Computed values

Ag3CdNiSe4 (P-43m, no. 215), without spin polarization by revPBE -> average DOS within approximately ±0.4 eV of the Fermi level 0.779 states/eV per atom
ZrSn2S6, 2D form, -0.5% equibiaxial in-plane strain by DFT (PBEsol) -> IP 6.63 eV
B3N2Sb (Imm2, no. 44), lattice fixed to that of B3N2As by DFT (PBE) -> average DOS within approximately ±0.2 eV of the Fermi level 0.116 states/eV per atom
CoNi3Si8 (Pmmm), +2% biaxial strain in the (001) plane by PET-MAD-S 1.6 (machine-learned potential) (remark: without LO-TO splitting) -> top zone-centre optical mode 391 cm⁻¹
MnFe2 (Fmmm, no. 69) by DFT (PBEsol) -> net magnetization 1.63 μ_B/atom
stumpflite (PtSb) by DFT (PBE) -> V/N 21.4 Å^3/atom [measured: volume 20.20 Å³/atom (diffraction)]
Co4B3 (C2/c, no. 15), under 5 GPa by DFT (PBEsol) -> d_max from Co to its first coordination shell 2.225 angstrom, relative volume change -1.688 %
YInN2 (P-4m2, no. 115) by PBE0@PBE -> computed minimum direct energy gap 3.086 eV